HSE06 hybrid DFT run on Cu₃Ga₃Se₂Te₄ (space group Cc, No. 9) finished: calculated widest gap near the Fermi level = 1.084 eV, calculated gap between filled and empty levels = 1.084 eV
DFT-LDA run on MgPb2Se3 (space group P-3m1), Te substituting for Se (next to 6 Pb), 1 in 12 finished: calculated widest gap near the Fermi level = 0.396 eV, calculated gap between filled and empty levels = 0.396 eV
HSE06 hybrid DFT run on chalcopyrite ZnGeAs₂, Ta incorporated on the Zn sublattice (Ta_Zn), 1 out of 8 finished: calculated widest gap near the Fermi level = 0.224 eV, calculated gap between filled and empty levels = 0.000 eV [expt.: undoped ZnGeAs2 (I-42d): band gap = 1.15 eV]
r2SCAN meta-GGA run on Ga₅AlAs₅Sb (space group Cm, No. 8), neutral interstitial Li atom (Liᵢ), 36 atoms per supercell finished: calculated widest gap near the Fermi level = 0.943 eV, calculated gap between filled and empty levels = 0.000 eV
vdW-DF-C09 run on ScBr₂I (space group C2/m, No. 12), Zr incorporated on the Sc sublattice (Zr_Sc), 1 out of 8 finished: calculated widest gap near the Fermi level = 1.982 eV, calculated gap between filled and empty levels = 0.219 eV
HSE06 hybrid DFT run on h-LiMnBO₃, neutral O vacancy (V_O) (site 3 of 3), 36 atoms per supercell (remark: not the ground state) finished: calculated widest gap near the Fermi level = 3.108 eV, calculated gap between filled and empty levels = 3.108 eV, net spin moment of the cell = 30 μB, largest spin moment on one atom = 4.439 μB
DD-r²SCANH run on MgC₂O₄ (space group P2₁/c, No. 14), neutral O vacancy (V_O) (3-fold site), 28 atoms per supercell (remark: doubtful) finished: calculated widest gap near the Fermi level = 5.055 eV
BLYP run on ZrP₂S₆ (space group P4₂/m, No. 84), C incorporated on the P sublattice (C_P), 1 out of 8 finished: calculated widest gap near the Fermi level = 1.491 eV, calculated gap between filled and empty levels = 0.000 eV
HISS run on Ba2FeGe2O7 (space group P-421m), neutral O vacancy (next to 1 Ge), 48-atom cell (remark: doubtful) finished: calculated widest gap near the Fermi level = 3.413 eV
HSE06 hybrid DFT run on B3 AlP, B incorporated on the Al sublattice (B_Al), 1 out of 27 (remark: doubtful: the step to a band edge, which was taken from another method's bands, may not hold here) finished: calculated widest gap near the Fermi level = 2.379 eV, calculated gap between filled and empty levels = 2.379 eV [expt.: undoped AlP (F-43m): band gap = 2.5 eV (0 K)]
GW (G0W0@r²SCAN) run on Na2AgTlF6 (space group R3) finished: calculated widest gap near the Fermi level = 4.208 eV, calculated gap between filled and empty levels = 4.208 eV
r2SCAN meta-GGA run on K₅PdO₂Br (space group P4/mmm, No. 123) finished: calculated widest gap near the Fermi level = 0.782 eV, calculated gap between filled and empty levels = 0.782 eV